Computed values

formula & space group & case & experiment & functional & atomic volume [A^3/atom] \\
\hline
hafnium monosulfide & I4$_{1}$md & - & - & HSE06 & 17 \\
ordered Ba$_{0.5}$Sr$_{0.25}$Ca$_{0.25}$ & F-43m & - & - & rMS-RPBEl & 59 \\
In4P2BiSb & P3m1 & - & - & PET-OMat-S (machine-learned potential) & 32 \\
intermetallic WNi$_{3}$ & Pm-3n & - & - & PBEsol & 12 \\
CdAl4P4Se & R3m & - & - & MACE-MPA-0 (machine-learned potential) & 22 \\
rock-salt magnesium telluride & - & - & MgTe (P63mc): volume = 33.00 Å³/atom (diffraction) & PET-OMat-S+D3(BJ) (machine-learned potential) & 25 \\
Ba$_{3}$B$_{2}$Ti$_{3}$O$_{12}$ & P-62m & ε$_{biax}$ = +0.8% in the (0001) plane & unstrained Ba3B2Ti3O12 (P-62m): volume = 13.03 Å³/atom (diffraction) & PBEsol & 13 \\
titanium niobium copper silicide TiNbCu$_{2}$Si$_{4}$ & P4mm & - & - & PBEsol & 14 \\
titanium zinc silicide TiZn$_{2}$Si & P4/mmm & ε$_{biax}$ = -2% in the (001) plane & - & HSEsol & 13 \\
SrAuSb & P63/mmc & - & volume = 27.40 Å³/atom (diffraction) & HISS & 28 \\
yttrium copper silicide YCu$_{2}$Si$_{2}$ & I4/mmm & - & - & r²SCAN & 16 \\
intermetallic BaMg$_{6}$Al$_{2}$ & P4/mmm & - & - & OFR2 & 25 \\